Relaxed structures from a DFT study of Ag on Sb's site in Sb2Se3 (Pnma)

They can include metastable forms and reference structures, such as a clean host or a free molecule. Learned potentials proposed many of the starting structures, and made any amorphous part.

A periodic cell (1 Ag, 23 Sb and 36 Se atoms), relaxed in HSE06:
60
Lattice="0 0 -11.609 0 -11.9659 0 -12.0115 0 0" pbc="T T T"
Sb -4.299 -8.969 -11.203
Sb -4.291 -4.997 -11.195
Sb -4.254 -0.985 -11.207
Se -10.457 -8.726 -11.125
Se -10.465 -4.808 -10.945
Se -6.639 -8.976 -10.115
Se -6.631 -4.986 -10.125
Se -6.592 -1.011 -10.144
Se -10.456 -0.362 -10.042
Ag -0.357 -10.416 -9.875
Sb -11.636 -6.877 -9.824
Se -3.495 -10.973 -9.411
Se -3.49 -6.976 -9.409
Se -3.461 -2.988 -9.418
Sb -11.559 -2.842 -9.326
Se -9.339 -11.431 -8.15
Se -9.535 -7.001 -8.097
Se -9.425 -3.058 -7.902
Sb -5.621 -10.965 -7.822
Sb -5.593 -6.96 -7.81
Sb -5.554 -2.981 -7.8
Se -0.692 -9.131 -7.519
Se -0.591 -4.926 -7.277
Se -0.565 -1.056 -7.147
Sb -10.388 -9.065 -6.475
Se -4.487 -8.964 -6.466
Se -4.448 -4.971 -6.434
Se -4.465 -0.964 -6.43
Sb -10.239 -5.166 -6.242
Sb -10.212 -1.103 -6.087
Sb -1.664 -2.998 -5.467
Sb -1.741 -10.908 -5.361
Sb -1.757 -7.019 -5.335
Se -7.581 -11.018 -5.195
Se -7.548 -7.021 -5.174
Se -7.528 -3.05 -5.157
Se -11.293 -7.186 -4.543
Se -11.375 -10.961 -4.363
Se -11.411 -3.048 -4.213
Sb -6.428 -9.02 -3.824
Sb -6.412 -5.053 -3.769
Sb -6.469 -1.037 -3.81
Se -2.453 -8.952 -3.571
Se -2.388 -5.103 -3.601
Se -2.508 -0.957 -3.604
Se -8.534 -9.005 -2.228
Se -8.551 -5.012 -2.22
Se -8.575 -1.015 -2.187
Sb -0.383 -0.993 -2.17
Sb -0.308 -4.968 -1.929
Sb -0.274 -8.92 -1.845
Se -5.391 -10.976 -1.481
Se -5.401 -7 -1.506
Se -5.402 -3.007 -1.497
Se -1.523 -10.905 -0.668
Se -1.46 -2.962 -0.696
Se -1.563 -6.948 -0.609
Sb -7.736 -11.026 -0.41
Sb -7.792 -7.067 -0.438
Sb -7.737 -3.08 -0.417

A periodic cell (1 Ag, 23 Sb and 36 Se atoms, charge -1, net moment 1 μB), relaxed in HSE06:
60
Lattice="0 0 -11.609 0 -11.9659 0 -12.0115 0 0" pbc="T T T"
Sb -4.254 -8.936 -11.179
Sb -4.303 -4.962 -11.21
Sb -4.253 -0.98 -11.169
Se -10.364 -8.685 -11.105
Se -10.402 -1.306 -11.109
Se -10.487 -5.008 -10.939
Ag -11.261 -10.98 -10.177
Se -6.623 -8.968 -10.146
Se -6.623 -4.984 -10.098
Se -6.624 -1.001 -10.149
Sb -11.672 -6.99 -9.702
Sb -11.681 -3.021 -9.704
Se -3.508 -10.958 -9.393
Se -3.499 -6.976 -9.39
Se -3.492 -2.968 -9.389
Se -9.643 -10.978 -8.122
Se -9.59 -6.978 -7.987
Se -9.592 -3.016 -8.012
Sb -5.628 -10.933 -7.812
Sb -5.616 -6.936 -7.805
Sb -5.608 -2.962 -7.804
Se -0.711 -8.989 -7.228
Se -0.71 -4.974 -7.155
Se -0.709 -0.984 -7.202
Se -4.475 -4.952 -6.451
Se -4.488 -8.949 -6.44
Se -4.489 -0.948 -6.434
Sb -10.332 -9.043 -6.325
Sb -10.313 -0.96 -6.348
Sb -10.33 -5.009 -6.208
Sb -1.722 -7.013 -5.359
Sb -1.737 -10.948 -5.266
Sb -1.728 -2.925 -5.345
Se -7.532 -11.008 -5.155
Se -7.535 -7.021 -5.164
Se -7.53 -3.025 -5.167
Se -11.384 -10.973 -4.257
Se -11.388 -7.007 -4.295
Se -11.412 -2.977 -4.255
Sb -6.37 -9.006 -3.84
Sb -6.427 -5.019 -3.775
Sb -6.369 -1.038 -3.84
Se -2.538 -4.984 -3.572
Se -2.502 -8.989 -3.47
Se -2.507 -0.943 -3.459
Se -8.489 -8.974 -2.237
Se -8.554 -4.99 -2.229
Se -8.487 -1.009 -2.23
Sb -0.423 -4.975 -2.065
Sb -0.311 -1.032 -1.979
Sb -0.321 -8.926 -1.945
Se -5.368 -10.969 -1.494
Se -5.357 -6.962 -1.486
Se -5.37 -3.006 -1.495
Se -1.542 -6.959 -0.614
Se -1.529 -2.993 -0.631
Sb -7.708 -10.98 -0.447
Se -1.253 -10.965 -0.428
Sb -7.744 -7.021 -0.445
Sb -7.745 -2.979 -0.441

A periodic cell (1 Ag, 23 Sb and 36 Se atoms, charge -2), relaxed in HSE06:
60
Lattice="0 0 -11.609 0 -11.9659 0 -12.0115 0 0" pbc="T T T"
Sb -4.243 -8.94 -11.183
Se -10.312 -8.665 -11.162
Sb -4.316 -4.968 -11.23
Se -10.357 -1.338 -11.179
Sb -4.248 -0.98 -11.171
Se -10.482 -5.016 -10.941
Ag -11.313 -10.957 -10.192
Se -6.627 -8.968 -10.157
Se -6.632 -1.003 -10.156
Se -6.62 -4.979 -10.088
Sb -11.62 -7.018 -9.723
Sb -11.631 -2.999 -9.733
Se -3.522 -10.957 -9.383
Se -3.495 -6.98 -9.391
Se -3.487 -2.964 -9.392
Se -9.693 -10.988 -8.049
Se -9.575 -6.983 -7.971
Se -9.586 -3.011 -7.994
Sb -5.646 -10.932 -7.803
Sb -5.614 -6.928 -7.815
Sb -5.606 -2.969 -7.819
Se -0.703 -8.974 -7.187
Se -0.713 -4.98 -7.151
Se -0.711 -1.009 -7.165
Se -4.48 -8.948 -6.459
Se -4.46 -4.948 -6.466
Se -4.486 -0.945 -6.452
Sb -10.312 -9.078 -6.287
Sb -10.309 -0.949 -6.305
Sb -10.346 -5.021 -6.194
Sb -1.735 -7.021 -5.361
Sb -1.746 -10.959 -5.278
Sb -1.745 -2.921 -5.325
Se -7.515 -7.023 -5.155
Se -7.511 -3.021 -5.159
Se -7.511 -11.004 -5.135
Se -11.393 -10.973 -4.268
Se -11.434 -6.977 -4.238
Se -11.449 -3.01 -4.201
Sb -6.338 -8.998 -3.832
Sb -6.336 -1.046 -3.833
Sb -6.421 -5.017 -3.747
Se -2.527 -8.996 -3.481
Se -2.57 -4.987 -3.536
Se -2.521 -0.946 -3.467
Se -8.465 -8.972 -2.242
Se -8.572 -4.994 -2.244
Se -8.471 -1.008 -2.245
Sb -0.432 -4.974 -2.08
Sb -0.378 -8.946 -1.917
Sb -0.344 -1.007 -1.918
Se -5.36 -10.966 -1.485
Se -5.35 -6.958 -1.489
Se -5.364 -3.009 -1.501
Se -1.554 -6.978 -0.59
Se -1.547 -2.971 -0.616
Sb -7.772 -2.958 -0.451
Sb -7.705 -10.977 -0.434
Se -1.383 -10.96 -0.428
Sb -7.764 -7.032 -0.44

A periodic cell (1 Ag, 23 Sb and 36 Se atoms, charge -4), relaxed in HSE06 with forces of up to 0.13 eV/Å left:
60
Lattice="0 0 -11.609 0 -11.9659 0 -12.0115 0 0" pbc="T T T"
Sb -4.406 -9.103 -11.46
Sb -4.387 -0.904 -11.392
Se -10.366 -8.691 -11.102
Sb -4.13 -4.964 -11.077
Se -10.467 -5.029 -10.898
Se -10.387 -1.209 -10.805
Se -6.649 -8.983 -10.203
Se -6.608 -5.04 -10.197
Se -6.616 -1.062 -10.13
Sb -11.765 -3.131 -9.682
Se -3.546 -10.967 -9.503
Ag -11.891 -10.672 -9.525
Sb -11.597 -6.981 -9.438
Se -3.431 -6.968 -9.388
Se -3.489 -3.033 -9.375
Se -9.611 -10.992 -8.074
Sb -5.684 -10.94 -7.97
Se -9.449 -7.021 -8
Se -9.595 -2.984 -8.019
Sb -5.678 -2.985 -7.951
Sb -5.556 -6.965 -7.885
Se -0.617 -9.006 -7.34
Se -0.648 -5.039 -7.279
Se -0.713 -0.975 -7.218
Se -4.542 -0.973 -6.573
Se -4.506 -9 -6.511
Se -4.542 -4.973 -6.425
Sb -10.274 -9.063 -6.311
Sb -10.291 -0.94 -6.35
Sb -10.41 -4.927 -6.079
Sb -1.755 -2.777 -5.346
Se -7.494 -11.075 -5.225
Sb -1.782 -10.948 -5.152
Sb -1.773 -6.988 -5.186
Se -7.506 -3.04 -5.186
Se -7.533 -7.078 -5.139
Se -11.357 -10.93 -4.329
Se -11.366 -6.986 -4.335
Se -11.408 -3.015 -4.328
Sb -6.211 -1.066 -3.993
Sb -6.338 -9.076 -3.856
Sb -6.37 -5.062 -3.852
Se -2.518 -4.986 -3.501
Se -2.45 -0.976 -3.534
Se -2.467 -8.962 -3.429
Se -8.625 -8.971 -2.432
Se -8.467 -1.147 -2.427
Se -8.522 -5.008 -2.261
Sb -0.428 -4.928 -1.869
Sb -0.147 -8.832 -1.612
Se -5.389 -7.06 -1.63
Se -5.349 -3.014 -1.556
Se -5.34 -11.006 -1.513
Sb -11.4 -0.445 -1.462
Sb -8.802 -11.048 -0.758
Sb -7.714 -7.093 -0.462
Se -1.55 -6.938 -0.523
Sb -7.7 -3.054 -0.483
Se -1.543 -3.117 -0.468
Se -1.213 -10.857 -0.289

The host's own cell (Sb2Se3), relaxed in DD-RSH-CAM with the lattice held:
{"group": "Pnma", "cell": {"a": 12.011, "b": 3.989, "c": 11.609}, "sites": [["Sb", "4c", 0.0324, 0.25, 0.1723], ["Sb", "4c", 0.1444, 0.75, 0.4633], ["Se", "4c", 0.0519, 0.25, 0.6279], ["Se", "4c", 0.1279, 0.75, 0.055], ["Se", "4c", 0.2095, 0.25, 0.3086]]}

A periodic cell (1 Ag, 23 Sb and 36 Se atoms, charge +2), relaxed in DD-RSH-CAM with forces of up to 0.12 eV/Å left:
60
Lattice="0 0 -11.609 0 -11.9659 0 -12.0115 0 0" pbc="T T T"
Sb -4.302 -8.969 -11.29
Sb -4.278 -0.939 -11.276
Sb -4.222 -4.962 -11.146
Se -10.34 -1.321 -11.066
Se -10.564 -5.221 -10.915
Se -11.065 -9.535 -10.776
Se -6.674 -4.954 -10.34
Se -6.633 -8.915 -10.192
Se -6.63 -1 -10.234
Sb -11.671 -3.083 -9.775
Se -3.413 -10.938 -9.557
Sb -11.942 -7.086 -9.542
Se -3.507 -6.909 -9.456
Se -3.485 -3.001 -9.473
Ag -11.353 -11.584 -9.131
Se -9.656 -7.11 -8.101
Se -9.543 -3.038 -8.039
Sb -5.523 -10.907 -7.903
Sb -5.621 -6.912 -7.779
Sb -5.595 -2.924 -7.79
Se -9.033 -10.917 -7.434
Se -0.761 -4.978 -7.241
Se -0.593 -0.932 -7.208
Se -0.677 -8.981 -7.113
Se -4.359 -0.958 -6.557
Se -4.393 -8.889 -6.549
Sb -10.315 -5.044 -6.424
Se -4.444 -4.911 -6.445
Sb -10.296 -1.169 -6.1
Sb -10.328 -8.885 -6.021
Se -7.515 -10.969 -5.575
Sb -1.773 -6.964 -5.439
Sb -1.734 -11.008 -5.283
Se -7.558 -6.947 -5.281
Se -7.5 -2.996 -5.252
Sb -1.79 -2.976 -5.064
Se -11.454 -6.849 -4.293
Se -11.369 -10.951 -4.226
Se -11.345 -2.994 -4.171
Sb -6.403 -4.982 -3.856
Sb -6.574 -8.839 -3.756
Sb -6.428 -1.117 -3.766
Se -2.519 -8.987 -3.506
Se -2.505 -4.944 -3.45
Se -2.424 -0.923 -3.331
Se -8.712 -8.996 -2.279
Sb -0.266 -8.748 -2.264
Se -8.608 -4.956 -2.337
Se -8.605 -0.906 -2.316
Sb -0.066 -1.059 -1.952
Se -5.506 -7.067 -1.757
Sb -0.333 -4.962 -1.841
Se -5.445 -2.851 -1.835
Se -5.426 -10.921 -1.524
Se -1.546 -6.945 -0.642
Sb -7.789 -2.904 -0.563
Se -1.453 -2.909 -0.588
Sb -7.801 -6.867 -0.539
Sb -7.766 -10.921 -0.43
Se -0.869 -10.525 -0.304

A periodic cell (1 Ag, 23 Sb and 36 Se atoms, charge +1, net moment 1 μB), relaxed in DD-RSH-CAM with forces of up to 0.13 eV/Å left:
60
Lattice="0 0 -11.609 0 -11.9659 0 -12.0115 0 0" pbc="T T T"
Sb -4.222 -8.949 -11.19
Sb -4.265 -4.952 -11.187
Sb -4.271 -0.973 -11.183
Se -10.435 -1.305 -11.07
Se -10.475 -5.095 -10.875
Se -10.311 -8.98 -10.631
Se -6.564 -8.963 -10.12
Se -6.614 -4.988 -10.097
Se -6.626 -1.002 -10.117
Ag -11.888 -11.255 -9.976
Sb -11.721 -3.052 -9.73
Sb -11.756 -6.975 -9.476
Se -3.463 -10.958 -9.389
Se -3.433 -6.966 -9.38
Se -3.456 -2.978 -9.381
Se -9.627 -10.272 -8.823
Se -9.6 -3.026 -8.008
Se -9.556 -6.911 -7.947
Sb -5.602 -10.924 -7.818
Sb -5.561 -6.935 -7.8
Sb -5.586 -2.968 -7.809
Se -0.726 -8.99 -7.269
Se -0.731 -0.897 -7.297
Se -0.659 -4.987 -7.179
Se -4.48 -8.955 -6.395
Se -4.451 -4.939 -6.395
Se -4.492 -0.949 -6.416
Sb -10.361 -8.91 -6.292
Sb -10.253 -4.974 -6.209
Sb -10.443 -1.163 -6.211
Sb -1.712 -6.963 -5.421
Sb -1.788 -10.991 -5.299
Sb -1.804 -2.95 -5.314
Se -7.61 -11.009 -5.208
Se -7.555 -7.008 -5.183
Se -7.554 -3.019 -5.176
Se -11.337 -7.083 -4.351
Se -11.334 -2.867 -4.401
Se -11.446 -10.965 -4.199
Sb -6.441 -9.023 -3.872
Sb -6.403 -1.009 -3.864
Sb -6.416 -5.009 -3.782
Se -2.524 -8.955 -3.495
Se -2.328 -4.95 -3.541
Se -2.495 -1.008 -3.474
Se -8.55 -8.984 -2.205
Sb -0.322 -9.049 -2.163
Se -8.552 -4.999 -2.211
Se -8.517 -0.997 -2.222
Sb -0.282 -1.026 -1.913
Sb -0.256 -5.02 -1.813
Se -5.352 -10.961 -1.483
Se -5.354 -6.974 -1.505
Se -5.358 -2.999 -1.505
Se -1.417 -11.004 -0.564
Se -1.401 -6.991 -0.568
Se -1.523 -3.044 -0.589
Sb -7.711 -10.986 -0.447
Sb -7.704 -6.992 -0.442
Sb -7.731 -2.977 -0.435

A periodic cell (1 Ag, 23 Sb and 36 Se atoms), relaxed in DD-RSH-CAM:
60
Lattice="0 0 -11.609 0 -11.9659 0 -12.0115 0 0" pbc="T T T"
Sb -4.294 -8.97 -11.204
Sb -4.284 -4.996 -11.194
Sb -4.247 -0.986 -11.209
Se -10.456 -8.729 -11.129
Se -10.466 -4.813 -10.95
Se -6.643 -8.977 -10.111
Se -6.635 -4.986 -10.122
Se -6.594 -1.012 -10.143
Se -10.431 -0.369 -10.05
Ag -0.375 -10.437 -9.86
Sb -11.645 -6.882 -9.819
Se -3.495 -10.973 -9.407
Se -3.482 -6.977 -9.403
Se -3.45 -2.987 -9.412
Sb -11.565 -2.839 -9.325
Se -9.335 -11.425 -8.156
Se -9.524 -7.007 -8.099
Se -9.418 -3.06 -7.907
Sb -5.634 -10.964 -7.822
Sb -5.602 -6.959 -7.809
Sb -5.561 -2.981 -7.799
Se -0.698 -9.11 -7.499
Se -0.595 -4.928 -7.282
Se -0.568 -1.053 -7.15
Sb -10.379 -9.063 -6.467
Se -4.487 -8.963 -6.46
Se -4.447 -4.97 -6.425
Se -4.466 -0.961 -6.422
Sb -10.233 -5.164 -6.241
Sb -10.206 -1.105 -6.087
Sb -1.675 -3.001 -5.464
Sb -1.747 -10.906 -5.361
Sb -1.757 -7.013 -5.338
Se -7.583 -11.022 -5.206
Se -7.548 -7.02 -5.182
Se -7.528 -3.052 -5.166
Se -11.287 -7.178 -4.532
Se -11.37 -10.964 -4.36
Se -11.406 -3.05 -4.212
Sb -6.42 -9.02 -3.826
Sb -6.403 -5.055 -3.77
Sb -6.462 -1.039 -3.813
Se -2.462 -8.948 -3.57
Se -2.394 -5.094 -3.592
Se -2.513 -0.964 -3.605
Se -8.543 -9.006 -2.236
Se -8.56 -5.01 -2.228
Se -8.586 -1.016 -2.193
Sb -0.376 -0.991 -2.178
Sb -0.296 -4.961 -1.924
Sb -0.265 -8.923 -1.848
Se -5.387 -10.977 -1.486
Se -5.398 -6.999 -1.514
Se -5.399 -3.007 -1.503
Se -1.534 -10.909 -0.683
Se -1.457 -2.954 -0.685
Se -1.56 -6.947 -0.601
Sb -7.742 -11.024 -0.412
Sb -7.801 -7.065 -0.441
Sb -7.745 -3.077 -0.418

A periodic cell (1 Ag, 23 Sb and 36 Se atoms, charge -1, net moment 1 μB), relaxed in DD-RSH-CAM:
60
Lattice="0 0 -11.609 0 -11.9659 0 -12.0115 0 0" pbc="T T T"
Sb -4.247 -8.938 -11.182
Sb -4.299 -4.963 -11.211
Sb -4.245 -0.979 -11.173
Se -10.356 -8.683 -11.12
Se -10.393 -1.309 -11.124
Se -10.488 -5.009 -10.945
Ag -11.283 -10.98 -10.167
Se -6.622 -8.967 -10.136
Se -6.624 -4.984 -10.085
Se -6.624 -1.001 -10.14
Sb -11.682 -6.996 -9.715
Sb -11.691 -3.017 -9.717
Se -3.506 -10.959 -9.384
Se -3.496 -6.977 -9.382
Se -3.488 -2.968 -9.382
Se -9.629 -10.977 -8.11
Se -9.59 -6.979 -7.996
Se -9.592 -3.015 -8.021
Sb -5.638 -10.932 -7.805
Sb -5.625 -6.934 -7.795
Sb -5.615 -2.962 -7.794
Se -0.708 -8.989 -7.238
Se -0.708 -4.973 -7.17
Se -0.706 -0.982 -7.211
Se -4.485 -8.949 -6.432
Se -4.47 -4.951 -6.44
Se -4.485 -0.946 -6.426
Sb -10.326 -9.039 -6.317
Sb -10.306 -0.961 -6.34
Sb -10.324 -5.009 -6.206
Sb -1.727 -7.012 -5.364
Sb -1.736 -2.926 -5.351
Sb -1.742 -10.948 -5.271
Se -7.534 -11.009 -5.163
Se -7.54 -7.023 -5.173
Se -7.534 -3.026 -5.177
Se -11.388 -7.006 -4.283
Se -11.384 -10.973 -4.246
Se -11.415 -2.978 -4.243
Sb -6.359 -9.007 -3.85
Sb -6.42 -5.019 -3.783
Sb -6.359 -1.039 -3.849
Se -2.532 -4.983 -3.566
Se -2.499 -8.986 -3.468
Se -2.504 -0.944 -3.455
Se -8.491 -8.973 -2.247
Se -8.561 -4.989 -2.238
Se -8.489 -1.009 -2.24
Sb -0.413 -4.976 -2.055
Sb -0.305 -1.029 -1.968
Sb -0.312 -8.93 -1.932
Se -5.368 -10.969 -1.505
Se -5.355 -6.962 -1.498
Se -5.368 -3.006 -1.507
Se -1.547 -6.959 -0.606
Se -1.534 -2.993 -0.623
Sb -7.714 -10.978 -0.446
Se -1.282 -10.966 -0.431
Sb -7.749 -7.019 -0.443
Sb -7.75 -2.98 -0.439

A periodic cell (1 Ag, 23 Sb and 36 Se atoms, charge -2), relaxed in DD-RSH-CAM:
60
Lattice="0 0 -11.609 0 -11.9659 0 -12.0115 0 0" pbc="T T T"
Sb -4.237 -8.941 -11.182
Se -10.314 -8.667 -11.171
Sb -4.309 -4.968 -11.226
Se -10.357 -1.343 -11.188
Sb -4.243 -0.98 -11.171
Se -10.484 -5.019 -10.946
Ag -11.351 -10.961 -10.16
Se -6.631 -8.969 -10.151
Se -6.636 -1.003 -10.15
Se -6.624 -4.98 -10.081
Sb -11.632 -7.02 -9.726
Sb -11.643 -3.001 -9.735
Se -3.517 -10.957 -9.377
Se -3.487 -6.979 -9.383
Se -3.479 -2.965 -9.385
Se -9.664 -10.987 -8.034
Se -9.568 -6.984 -7.978
Se -9.579 -3.011 -8.002
Sb -5.657 -10.931 -7.801
Sb -5.623 -6.927 -7.811
Sb -5.615 -2.968 -7.816
Se -0.7 -8.976 -7.192
Se -0.714 -4.978 -7.158
Se -0.708 -1.005 -7.17
Se -4.478 -8.947 -6.452
Se -4.46 -4.946 -6.456
Se -4.484 -0.942 -6.444
Sb -10.303 -9.071 -6.28
Sb -10.3 -0.955 -6.298
Sb -10.34 -5.02 -6.195
Sb -1.741 -7.02 -5.364
Sb -1.75 -10.958 -5.28
Sb -1.752 -2.922 -5.328
Se -7.517 -7.025 -5.162
Se -7.512 -3.022 -5.168
Se -7.51 -11.006 -5.141
Se -11.387 -10.974 -4.264
Se -11.431 -6.974 -4.235
Se -11.445 -3.012 -4.197
Sb -6.328 -8.998 -3.836
Sb -6.414 -5.017 -3.75
Sb -6.325 -1.047 -3.836
Se -2.533 -8.991 -3.482
Se -2.569 -4.986 -3.534
Se -2.527 -0.949 -3.467
Se -8.471 -8.972 -2.25
Se -8.58 -4.994 -2.251
Se -8.477 -1.007 -2.254
Sb -0.421 -4.973 -2.079
Sb -0.369 -8.946 -1.917
Sb -0.336 -1.005 -1.919
Se -5.354 -10.965 -1.491
Se -5.347 -6.957 -1.496
Se -5.359 -3.011 -1.508
Se -1.556 -6.977 -0.585
Se -1.548 -2.969 -0.61
Sb -7.777 -2.958 -0.453
Sb -7.707 -10.977 -0.437
Se -1.404 -10.959 -0.439
Sb -7.771 -7.032 -0.441

A periodic cell (1 Ag, 23 Sb and 36 Se atoms, charge -4), relaxed in DD-RSH-CAM:
60
Lattice="0 0 -11.609 0 -11.9659 0 -12.0115 0 0" pbc="T T T"
Sb -4.261 -8.976 -11.252
Sb -4.282 -0.924 -11.277
Se -10.377 -8.704 -11.168
Sb -4.278 -4.93 -11.2
Se -10.383 -1.311 -11.13
Se -10.489 -5.027 -10.994
Se -6.708 -8.989 -10.151
Se -6.67 -0.972 -10.155
Se -6.639 -4.964 -10.073
Ag -11.442 -10.963 -10.035
Sb -11.715 -3.075 -9.759
Sb -11.716 -6.975 -9.711
Se -3.527 -10.938 -9.447
Se -3.506 -6.995 -9.415
Se -3.491 -2.935 -9.42
Se -9.616 -10.978 -8.037
Se -9.58 -6.992 -8.041
Se -9.581 -3.055 -8.044
Sb -5.663 -10.913 -7.814
Sb -5.631 -6.927 -7.838
Sb -5.632 -2.94 -7.847
Se -0.681 -8.97 -7.208
Se -0.698 -4.989 -7.161
Se -0.694 -1.019 -7.215
Se -4.48 -8.942 -6.471
Se -4.482 -4.929 -6.473
Se -4.468 -0.922 -6.479
Sb -10.28 -9.061 -6.304
Sb -10.3 -0.967 -6.315
Sb -10.316 -5.003 -6.222
Sb -1.717 -7.036 -5.317
Sb -1.719 -2.93 -5.314
Sb -1.742 -10.966 -5.248
Se -7.507 -3.007 -5.17
Se -7.458 -10.996 -5.129
Se -7.497 -7.048 -5.145
Se -11.34 -10.984 -4.314
Se -11.401 -6.982 -4.216
Se -11.399 -3.023 -4.219
Sb -6.273 -9.017 -3.763
Sb -6.434 -5.021 -3.764
Sb -6.316 -1.031 -3.787
Se -2.487 -9.016 -3.473
Se -2.556 -4.974 -3.516
Se -2.45 -0.938 -3.444
Se -8.494 -8.998 -2.233
Se -8.594 -4.98 -2.243
Se -8.507 -0.994 -2.237
Sb -0.394 -4.982 -2.037
Sb -0.179 -0.969 -1.883
Sb -0.258 -8.984 -1.826
Se -5.341 -10.959 -1.539
Se -5.395 -6.954 -1.504
Se -5.372 -3.002 -1.503
Se -1.559 -6.974 -0.576
Se -1.53 -2.972 -0.6
Sb -7.855 -10.974 -0.391
Se -1.384 -10.983 -0.41
Sb -7.807 -7.071 -0.409
Sb -7.809 -2.954 -0.427

A periodic cell (24 Sb and 36 Se atoms), relaxed in HSE06:
60
Lattice="0 0 -11.609 0 -11.9659 0 -12.0115 0 0" pbc="T T T"
Sb -4.278 -8.984 -11.171
Sb -4.295 -4.993 -11.188
Sb -4.289 -1.009 -11.181
Se -10.508 -9.001 -10.964
Se -10.49 -1.022 -10.959
Se -10.493 -5.014 -10.947
Se -6.628 -8.982 -10.113
Se -6.642 -5.005 -10.125
Se -6.639 -1.015 -10.125
Sb -11.636 -10.993 -9.613
Sb -11.643 -6.999 -9.592
Sb -11.634 -3.013 -9.582
Se -3.483 -10.979 -9.399
Se -3.491 -6.984 -9.397
Se -3.484 -3.003 -9.398
Se -9.526 -10.973 -8.029
Se -9.52 -7 -8.026
Se -9.519 -2.993 -8.013
Sb -5.594 -10.96 -7.803
Sb -5.601 -6.964 -7.802
Sb -5.589 -2.982 -7.797
Se -0.631 -8.97 -7.264
Se -0.623 -4.971 -7.283
Se -0.631 -0.989 -7.266
Se -4.469 -8.956 -6.448
Se -4.464 -4.97 -6.44
Se -4.457 -0.986 -6.447
Sb -10.284 -8.984 -6.229
Sb -10.291 -5.005 -6.22
Sb -10.28 -0.998 -6.235
Sb -1.721 -10.936 -5.38
Sb -1.733 -6.939 -5.356
Sb -1.725 -2.95 -5.368
Se -7.547 -11.014 -5.169
Se -7.552 -7.024 -5.165
Se -7.543 -3.035 -5.159
Se -11.383 -10.958 -4.32
Se -11.382 -6.976 -4.325
Se -11.377 -2.993 -4.33
Sb -6.423 -9.016 -3.815
Sb -6.423 -5.031 -3.797
Sb -6.422 -1.04 -3.802
Se -2.486 -8.95 -3.587
Se -2.489 -4.959 -3.577
Se -2.498 -0.987 -3.582
Se -8.534 -8.995 -2.214
Se -8.544 -5.009 -2.216
Se -8.535 -1.018 -2.213
Sb -0.382 -8.945 -1.984
Sb -0.383 -4.954 -1.979
Sb -0.387 -0.969 -1.991
Se -5.394 -10.987 -1.484
Se -5.397 -6.995 -1.479
Se -5.407 -3.006 -1.485
Se -1.55 -10.934 -0.657
Se -1.538 -6.942 -0.642
Se -1.541 -2.951 -0.644
Sb -7.747 -10.999 -0.436
Sb -7.745 -7.009 -0.419
Sb -7.755 -3.031 -0.421

A periodic cell (1 Ag, 23 Sb and 36 Se atoms, charge +1, atomic moments summing to 0.7 μB), relaxed in r2SCAN+rVV10 with forces of up to 0.11 eV/Å left:
60
Lattice="0 0 -11.609 0 -11.9659 0 -12.0115 0 0" pbc="T T T"
Sb -4.214 -8.95 -11.182
Sb -4.259 -4.961 -11.177
Sb -4.264 -0.97 -11.17
Se -10.426 -1.273 -11.06
Se -10.474 -5.088 -10.873
Se -10.339 -8.988 -10.649
Se -6.57 -8.966 -10.107
Se -6.628 -4.985 -10.083
Se -6.639 -1.006 -10.106
Ag -11.88 -11.249 -9.996
Sb -11.743 -3.033 -9.737
Sb -11.791 -6.974 -9.482
Se -3.445 -10.953 -9.359
Se -3.449 -2.981 -9.356
Se -3.424 -6.97 -9.348
Se -9.64 -10.321 -8.838
Se -9.541 -6.914 -7.974
Se -9.576 -3.021 -8.032
Sb -5.622 -10.925 -7.804
Sb -5.587 -6.939 -7.785
Sb -5.61 -2.972 -7.792
Se -0.739 -9.015 -7.296
Se -0.718 -0.871 -7.326
Se -0.677 -4.979 -7.179
Se -4.466 -8.956 -6.388
Se -4.445 -4.944 -6.384
Se -4.482 -0.949 -6.413
Sb -10.369 -8.912 -6.294
Sb -10.24 -4.977 -6.225
Sb -10.429 -1.141 -6.229
Sb -1.718 -6.984 -5.43
Sb -1.793 -10.997 -5.292
Sb -1.817 -2.93 -5.308
Se -7.625 -11.009 -5.225
Se -7.559 -7.006 -5.194
Se -7.558 -3.016 -5.183
Se -11.317 -2.871 -4.402
Se -11.325 -7.085 -4.338
Se -11.431 -10.96 -4.188
Sb -6.425 -9.024 -3.888
Sb -6.378 -1.001 -3.88
Sb -6.397 -5.007 -3.794
Se -2.525 -8.965 -3.464
Se -2.335 -4.95 -3.537
Se -2.521 -0.998 -3.443
Se -8.565 -8.982 -2.228
Se -8.566 -4.999 -2.23
Se -8.525 -0.989 -2.246
Sb -0.303 -9.052 -2.148
Sb -0.25 -1.039 -1.911
Sb -0.247 -5.022 -1.799
Se -5.341 -10.96 -1.497
Se -5.337 -6.973 -1.523
Se -5.343 -2.999 -1.512
Se -1.425 -6.991 -0.565
Se -1.538 -3.041 -0.587
Sb -7.713 -10.981 -0.452
Se -1.397 -11.023 -0.522
Sb -7.706 -6.991 -0.447
Sb -7.74 -2.971 -0.44
